Computed values

formula, space group, system, measured, method, remark, result
Li3Ta3O8N, P1, far pair, -, HSE06, -, calculated largest Eg near the Fermi energy 2.910 eV; calculated E_gap (HOMO-LUMO) 2.910 eV; net μ_spin per cell 2 μB; largest single-site spin moment (m_max) 1.448 μB
Pd2BaS4, P21/m, -, -, evGW@r²SCAN, -, calculated largest Eg near the Fermi energy 1.953 eV; calculated E_gap (HOMO-LUMO) 1.953 eV
chalcopyrite magnesium silicon arsenide, -, -, band gap 1.83 eV, HISS, -, calculated largest Eg near the Fermi energy 2.061 eV; calculated E_gap (HOMO-LUMO) 2.061 eV
barium peroxide (BaO2), Cmce, -, -, HSE06, -, calculated largest Eg near the Fermi energy 4.433 eV; calculated E_gap (HOMO-LUMO) 4.433 eV
GaCuBe2Se4, I-42m, "Mg dopant on a Cu site (MgCu), 1 in every 4 substituted", -, HSE06, -, calculated largest Eg near the Fermi energy 2.253 eV; calculated E_gap (HOMO-LUMO) 0.000 eV
RuAsP, P2/m, -, "RuAsP (phase not stated): optical gap 0.8 eV (298 K, approximate, sintered powder, diffuse reflectance)", B3LYP, "doubtful: the k-points may have missed a band edge, or a crossing of bands", calculated largest Eg near the Fermi energy 1.216 eV; calculated E_gap (HOMO-LUMO) 1.216 eV
Bi3Mg4K, P4/mmm, "neutral Mg interstitial (Mg(i)), 32-site supercell", -, HSE06, -, calculated largest Eg near the Fermi energy 0.314 eV; calculated E_gap (HOMO-LUMO) 0.000 eV
Al3InAs3Sb, Pm, "Be dopant on an Al site (BeAl) (next to 4 As), 1 in every 12 substituted", -, HSE06, -, calculated largest Eg near the Fermi energy 1.357 eV; calculated E_gap (HOMO-LUMO) 0.000 eV
AuAgBaS2, C2/m, "Cd dopant on an Au site (CdAu), 1 in every 6 substituted", -, HSE06, -, calculated largest Eg near the Fermi energy 1.659 eV; calculated E_gap (HOMO-LUMO) 0.000 eV
BiLi2SbTe4, P2/m, "Sn dopant on a Sb site (SnSb), 1 in every 4 substituted", -, AM05, -, calculated largest Eg near the Fermi energy 0.713 eV; calculated E_gap (HOMO-LUMO) 0.000 eV
Ge2Si, Cm, "Sb substituting for Ge (next to 2 Ge and 2 Si), 1 in 24", -, HSE06, -, calculated largest Eg near the Fermi energy 0.637 eV; calculated E_gap (HOMO-LUMO) 0.000 eV
Fr2PtH4, I4/mmm, "neutral Pt vacancy, 28-atom cell", -, HSE06, -, calculated largest Eg near the Fermi energy 1.586 eV; calculated E_gap (HOMO-LUMO) 1.567 eV
AlGa2Sb3, Cc, "P dopant on a Sb site (PSb) (site 1 of 3), P doping level: 16.7%", -, HSE06, -, calculated largest Eg near the Fermi energy 1.020 eV; calculated E_gap (HOMO-LUMO) 1.020 eV
CsHS2O7, P-1, -, -, HSE06, -, calculated largest Eg near the Fermi energy 7.436 eV; calculated E_gap (HOMO-LUMO) 7.436 eV
chalcopyrite zinc silicon phosphide, -, -, "band gap 2.08 eV (300 K, pseudodirect, reflectance spectra)", HSE03, -, calculated largest Eg near the Fermi energy 1.843 eV; calculated E_gap (HOMO-LUMO) 1.843 eV
InTlK2O4, P2/m, "Ga dopant on an In site (GaIn), 1 in every 4 substituted", -, HSE06, -, calculated largest Eg near the Fermi energy 2.584 eV; calculated E_gap (HOMO-LUMO) 2.584 eV